DFT results

Hg1 N3 (space group P2_1/c, #14), under an applied pressure of 0.5 GPa by r2SCAN+D3(BJ) => calculated band gap 2.39 eV
Co3 Ni1 (space group Pmmn, #59) by HSE06 => calculated band gap 0.00 eV
Co3 Si1 (space group Fm-3m, #225) by PBEsol => density 8.072 g/cm³, mean distance to the nearest neighbour 2.392 Å, lattice constant a 5.524 Å, mean distance from the Co site to its 8 nearest neighbours 2.392 Å
Se1 Sn1 (space group I4/m, #87), ε_biax = -1.6% in the (001) plane by HSE06 => calculated band gap 1.48 eV [expt.: unstrained Se1 Sn1 (orthorhombic distorted rock salt): band gap = 0.9 eV (300 K, indirect)]
B1 Ga3 N3 P1 (space group Cm, #8), under an applied pressure of 9 GPa by r2SCAN => lattice constant a 11.74 Å, lattice constant b 3.138 Å, lattice constant c 5.512 Å, density 5.402 g/cm³, mean distance to the nearest neighbour 1.806 Å
ordered Sn0.5Ge0.25Si0.25N (space group I-4, #82), fixed Zn2GeSiN4 cell by r2SCAN => mean distance to the nearest neighbour 1.795 Å, mean distance from the Sn site to its 4 nearest neighbours 2.203 Å
Al5 Co2 Ru3 (space group R-3m, #166) by PET-OMat-S (machine-learned potential) (remark: without LO-TO splitting) => highest zone-center phonon 346 cm-1
P1 Sc1 (space group P6_3/mmc, #194) by TM => density of states within about 0.2 eV of the Fermi level 0.157 states/eV per atom, mean Fermi velocity 4.964 10⁵ m/s
Cs1 S1 Sc1 Se1 (space group R3m, #160) by r2SCAN => formation energy -1.90 eV/atom
UAuP2 (space group I4/mmm) by r2SCAN => calculated band gap 0.00 eV
CdSn5Te6 (space group C2/m) by BEEF-vdW => volume 33.3 Å³/atom
Bi1 Cu1 (space group Pmma, #51), ε_biax = +2% in the (001) plane by r2SCAN+D3(BJ) => energy relative to the unstrained cell 7.952 meV/atom, mean in-plane stress, positive in tension 3.034 GPa
O8 Sr2 Zr3 (space group C2/m, #12), under an applied pressure of 12 GPa by r2SCAN+D3(BJ)-ATM => volume 14.0 Å³/atom
C1 F4 (space group Fdd2, #43) by rev-vdW-DF2 (remark: doubtful) => volume 13.1 Å³/atom [expt.: C1 F4 (C2/c): volume = 13.28 Å³/atom (diffraction)]
R-Nb2O5 (space group C2/m, #12) by r2SCAN+rVV10 => hole mass (harmonic mean over directions) 1.899 m_e
ordered In0.2Al0.8As0.2Sb0.8 (space group Imm2, #44) by PBEsol => hole mass (harmonic mean over directions) 0.155 m_e